[PBE+D3(BJ)] ScAl2P2As (P-6m2): V/N = 24.2 Å3/atom
[PBEsol] beta-quartz germanium(IV) oxide (#180): V/N = 16.7 Å3/atom [experimental value: GeO2 (P42/mnm): volume = 9.20 Å³/atom (diffraction)]
[r2SCAN] 4H-carborundum: V/N = 10.3 Å3/atom [experimental value: SiC (R3m): volume = 10.33 Å³/atom (diffraction)]
[PET-OMat-S (machine-learned potential)] monoclinic Mg2GeSiN4 (#7), uniaxially strained by +2.25% along [100]: V/N = 11.6 Å3/atom